AgBaSi6 in P4/mmm was studied in DFT-PBEsol, where its bulk elastic modulus equals 77 GPa.
Within HSE06+D3(BJ), C2H4N2S2 in P21/c (pressure: 1 GPa) (remark: doubtful) is found to have a direction-averaged hole mass mh (harmonic mean) of 2.033 m_0.
SbBPAs in R3m was studied in r2SCAN+D3(BJ), where its calculated VBM–CBM gap equals 0.00 eV.
C12H12Cl4N2Ni in P-1 (constrained to the C12H12Cl4N2Pd lattice) was studied in HSE06+D3(BJ), where its calculated VBM–CBM gap equals 2.28 eV.
copper(I) ferrite (CuFeO2) in C2/m was studied in DFT-PBEsol, where its average volume per atom equals 10.9 Å^3/atom. In the lab, CuFeO2 (R-3m) shows a volume of 11.41 Å³/atom (diffraction).
Be4CsAs3 in P4/mmm was studied in DFT-HSE06, where its calculated smallest direct gap equals 1.361 eV and its direction-averaged hole mass mh (harmonic mean) equals 0.272 m_0.
Within optB86b-vdW, RuCrTe in Cmcm (pressure: 4 GPa) is found to have an average volume per atom of 18.4 Å^3/atom.
Within PBEsol+SOC, CuNiEu2As2 in P-6m2 is found to have a net spin moment of 2.22 Bohr magnetons per atom.
PbSiOSe2 in P212121 was studied in DFT-HSE06, where its average volume per atom equals 25.3 Å^3/atom.
SnHgPb2S4 in Pmm2 was studied in DFT-r2SCAN, where its near-Fermi-level density of states (DOS, window half-width ≈ 0.2 eV) equals 0.107 states/eV per atom.
Within DFT-PBEsol, GaIn4B2N7 in Imm2 is found to have a calculated smallest direct gap of 0.299 eV.
Within optPBE-vdW, cubic perovskite strontium ferrate(IV) (-1% biaxial strain parallel to (111)) is found to have a near-Fermi-level density of states (DOS, window half-width ≈ 0.2 eV) of 0.239 states/eV per atom, a spin polarization P close to the Fermi level of -32.73 % and a highest spin moment of any atom of 2.783 μB. In experiments on unstrained SrFeO3 (cubic perovskite, Pm-3m), the ordered moment is 2.7 μB (for Fe, spiral order, near-stoichiometric oxygen).
Within PET-OMAD-S (machine-learned potential), Hf3Ge2 in P4/mbm (pressure: 5 GPa) is found to have an average volume per atom of 17.7 Å^3/atom.
Within PET-OMat-S (machine-learned potential), Al2NiAu in P3m1 is found to have a formation energy of -0.17 eV/atom.
Ca3BaS4 in Cmmm was studied in BLYP, where its calculated smallest direct gap equals 2.427 eV.
Within PET-OMat-S (machine-learned potential), RuCs2Cl5Br in I4mm is found to have a bulk elastic modulus of 9 GPa.
BaIr2Ga5 in Immm was studied in DFT-PBEsol, where its average volume per atom equals 19.4 Å^3/atom.
Within WC, SrCd2Au2Al2 in R-3m is found to have a calculated VBM–CBM gap of 0.00 eV.
Within HSEsol, AgNiTi4 in P4/mmm is found to have a C33 of 179.1 GPa, a C44 of 75.80 GPa, an isotropic Poisson ratio (VRH) of 0.315, a polycrystalline P-wave velocity of 5.925 km/s, a polycrystalline transverse sound velocity of 3.079 km/s and an elastic-constant Debye temperature TD of 413.0 K.
Within PET-OMAD-S (machine-learned potential), WTa2SiC4 in P3m1 (remark: without LO-TO splitting) is found to have an ω_max(Γ) of 734 cm^-1.
VHf6Sb2 in P-62m (pressure: 1.5 GPa) was studied in DFT-r2SCAN, where its lattice parameter a equals 7.643 Å, its c equals 3.693 Å, its D_calc equals 12.13 g/cm3, its average distance from each atom to its closest neighbor equals 2.816 Å, its min. Hf–1NN distance equals 2.617 Å and its maximum first-shell bond length around hafnium equals 3.693 Å.
Within DFT (LDA), Mn6CrV5 in Immm is found to have a near-Fermi-level density of states (DOS, window half-width ≈ 0.4 eV) of 0.768 states/eV per atom.
body-centered cubic argon was studied in rMS-RPBEl, where its calculated VBM–CBM gap equals 9.79 eV. In the lab, Ar (solid, Fm-3m) shows a band gap of 14.17 eV (exciton absorption spectrum).
Within DFT-r2SCAN, Sc2MnCo3 in P-3m1 (on the lattice of Sc2MnRh3) is found to have an average distance from each atom to its closest neighbor of 2.644 Å and a mean distance between the Co site and its first-shell neighbors of 2.872 Å.